compound  space group  system  functional  remark  result  measured
AgCd2GaSe4  Cm  -  r²SCANh  -  theoretical lowest direct bandgap 0.627 eV  AgCd2GaSe4 (Pmn21): band gap 1.7 eV (293 K, optical absorption edge)
trigonal Rb₂CuNiCl₆  P3̄m1, #164  -  HSE12s  -  net spin moment 0.30 μB/atom  -
rhombohedral lutetium(III) oxide  R3̄c, #167  -  DFT-PBEsol  -  volume 13.5 Å³ per atom  Lu2O3 (I213): volume 14.02 Å³/atom (diffraction)
Mg2RuH6  Fm-3m  at 12 GPa  r²SCAN-L  -  theoretical band gap 3.40 eV  -
tetragonal WCu₄  I4/m, #87  in the unit cell of WNi₄  rev-vdW-DF2  -  theoretical band gap 0.00 eV  -
monoclinic Sn₆S₂OTe₃  C2/m, #12  -  DFT-HSE06  -  theoretical band gap 0.00 eV  -
orthorhombic TaWCo₆  Pmm2, #25  biaxially strained by +2% in the (001) plane  DFT-HSE06  -  theoretical band gap 0.00 eV  -
trigonal AuCuBrI  P3m1, #156  -  DFT-PBEsol  without LO-TO splitting  top zone-centre optical mode 178 cm⁻¹  -